{"compound": "CuInP2Se6", "space_group": "P-31c, trigonal", "method": "PBE+D3(BJ)", "lattice constant a [Å]": 6.353, "lattice constant c [Å]": 12.96, "density [g/cm³]": 5.237, "mean distance to the nearest neighbour [Å]": 2.313, "mean spacing of the layers [Å]": 6.478, "measured": "a = 6.402, c = 13.358 Å (diffraction)"}
{"compound": "Sr2CoNiO5", "space_group": "P4/mmm, tetragonal", "method": "PBE", "lattice constant a [Å]": 5.527, "lattice constant c [Å]": 3.668, "density [g/cm³]": 5.524, "mean distance to the nearest neighbour [Å]": 2.036, "mean distance from Sr to its 10 nearest neighbours [Å]": 2.698}
{"compound": "Hf3Ge2", "space_group": "P4/mbm, tetragonal", "method": "PBEsol", "lattice constant a [Å]": 7.101, "lattice constant c [Å]": 3.650, "density [g/cm³]": 12.29, "mean distance to the nearest neighbour [Å]": 2.687, "shortest distance between two atoms [Å]": 2.620, "measured": "a = 7.06, c = 3.72 Å (U3Si2 type)"}
{"compound": "W3MoS5Se3", "space_group": "Cm, monoclinic", "method": "PBE+D3(BJ)", "lattice constant a [Å]": 25.41, "lattice constant b [Å]": 3.198, "lattice constant c [Å]": 5.535}
{"compound": "HfTiGe2Si2", "space_group": "F222, orthorhombic", "system": "Ta_Ti, 1 out of 6", "method": "r2SCAN", "lattice constant a [Å]": 5.022, "lattice constant b [Å]": 8.623, "lattice constant c [Å]": 8.813, "mean distance from the doped site to its 10 nearest neighbours [Å]": 2.801, "change in volume per atom [%]": 0.000}
{"compound": "Ge5Si2", "space_group": "C2/m, monoclinic", "system": "Sb_Ge (site 1 of 5), 10% Sb-doped", "method": "PBEsol", "lattice constant a [Å]": 13.35, "lattice constant b [Å]": 4.029, "lattice constant c [Å]": 12.03, "mean distance from the doped site to its 4 nearest neighbours [Å]": 2.634, "change in volume per atom [%]": 4.190}
{"compound": "HfPtSi2", "space_group": "Pmc2_1, orthorhombic", "system": "-1.2% biaxial strain in the (010) plane, indexed on the ordered cell", "method": "PBE", "lattice constant a [Å]": 3.120, "lattice constant b [Å]": 6.901, "lattice constant c [Å]": 6.082}
{"compound": "SnSiO4", "space_group": "C2221", "system": "Cl substituting for O (site 2 of 2), 12.5% Cl", "method": "PBEsol", "lattice constant a [Å]": 7.651, "lattice constant b [Å]": 7.494, "lattice constant c [Å]": 8.269, "mean distance from the doped site to its nearest neighbour [Å]": 2.088, "change in volume per atom [%]": 19.64}
{"compound": "SnGeSi6", "space_group": "P-42m, tetragonal", "system": "Bi_Sn, 1 out of 4", "method": "PBEsol", "lattice constant a [Å]": 5.591, "lattice constant c [Å]": 5.628, "mean distance from the doped site to its 4 nearest neighbours [Å]": 2.642, "change in volume per atom [%]": 0.346}
{"compound": "ThCr4Al8", "space_group": "I4/mmm, tetragonal", "method": "PBEsol", "lattice constant a [Å]": 8.940, "lattice constant c [Å]": 4.971}
{"compound": "SrAg2", "space_group": "Imma, orthorhombic", "method": "r2SCAN", "lattice constant a [Å]": 4.818, "lattice constant b [Å]": 7.711, "lattice constant c [Å]": 8.257, "measured": "a = 4.817, b = 7.71, c = 8.263 Å (diffraction, on the paper's own axes)"}
{"compound": "Mg4SSeTe2", "space_group": "Pm, monoclinic", "system": "P_Se, 1 out of 4", "method": "PBE", "lattice constant a [Å]": 7.470, "lattice constant b [Å]": 4.338, "lattice constant c [Å]": 7.642, "mean distance from the doped site to its 4 nearest neighbours [Å]": 2.505, "change in volume per atom [%]": -0.702}
{"compound": "Ge3Si3N8", "space_group": "P-6, hexagonal", "system": "C_N (next to 3 Si), 12.5% C-doped", "method": "PBEsol", "lattice constant a [Å]": 7.981, "lattice constant c [Å]": 2.968, "mean distance from the doped site to its 3 nearest neighbours [Å]": 1.845, "change in volume per atom [%]": 2.913}
{"compound": "In3Al5P8", "space_group": "Cm, monoclinic", "system": "Ga_Al (site 4 of 5), 1 out of 10", "method": "PBEsol", "lattice constant a [Å]": 26.01, "lattice constant b [Å]": 3.971, "lattice constant c [Å]": 6.882, "mean distance from the doped site to its 4 nearest neighbours [Å]": 2.375, "change in volume per atom [%]": -0.072}
{"compound": "TaNiSi", "space_group": "F-43m, cubic", "method": "PBEsol", "lattice constant a [Å]": 5.609, "density [g/cm³]": 10.08, "mean distance to the nearest neighbour [Å]": 2.429, "shortest distance between two atoms [Å]": 2.429}
{"compound": "Hf3Zr2N5", "space_group": "Immm, orthorhombic", "system": "C_N (site 3 of 3), 20% C-doped", "method": "r2SCAN", "lattice constant a [Å]": 3.232, "lattice constant b [Å]": 4.564, "lattice constant c [Å]": 16.16, "mean distance from the doped site to its 6 nearest neighbours [Å]": 2.277, "change in volume per atom [%]": 1.717}
{"compound": "FeCo2Ni", "space_group": "P4/mmm, tetragonal", "method": "PBEsol", "lattice constant a [Å]": 3.473, "lattice constant c [Å]": 3.504}
{"compound": "Sn3Ge3N8", "space_group": "Imm2", "method": "PBEsol", "lattice constant a [Å]": 6.104, "lattice constant b [Å]": 6.161, "lattice constant c [Å]": 8.644}
{"compound": "W3MoS7Se", "space_group": "P3m1", "method": "PBE+D3(BJ)", "lattice constant a [Å]": 3.166, "lattice constant c [Å]": 24.39}
{"compound": "γ-GaSe", "space_group": "R3m, rhombohedral", "system": "at a (0001) biaxial strain of -1.5%", "method": "PBE+D3(BJ)", "lattice constant a [Å]": 3.717, "lattice constant c [Å]": 24.05, "measured": "unstrained GaSe (hexagonal, c = 23.86 polytype, R3m): a = 3.74, c = 23.86 Å"}
{"compound": "L12 HfRh3", "method": "PBE", "lattice constant a [Å]": 3.946, "measured": "a = 3.912 Å (Cu3Au type)"}
{"compound": "rhombohedral BaTiO3", "system": "In_Ti, 1 out of 7", "method": "PBEsol", "lattice constant a [Å]": 5.679, "lattice constant c [Å]": 6.962, "mean distance from the doped site to its 6 nearest neighbours [Å]": 2.142, "change in volume per atom [%]": 2.128}
{"compound": "Mo2SSe3", "space_group": "P3m1, trigonal", "system": "Bi_Mo (next to 6 Se), 1 out of 8", "method": "PBE+D3(BJ)", "lattice constant a [Å]": 3.299, "lattice constant c [Å]": 12.65, "mean distance from the doped site to its 6 nearest neighbours [Å]": 2.796, "change in volume per atom [%]": 4.431}
{"compound": "Sc4S3Se3", "system": "Pb_Sc (next to 4 S and 2 Se) in a sheet, 1 out of 8", "method": "PBE", "lattice constant a [Å]": 3.864, "lattice constant b [Å]": 6.644, "height between the outermost atoms [Å]": 6.412, "mean distance from the doped site to its 6 nearest neighbours [Å]": 2.943, "change in area per atom [%]": 2.246}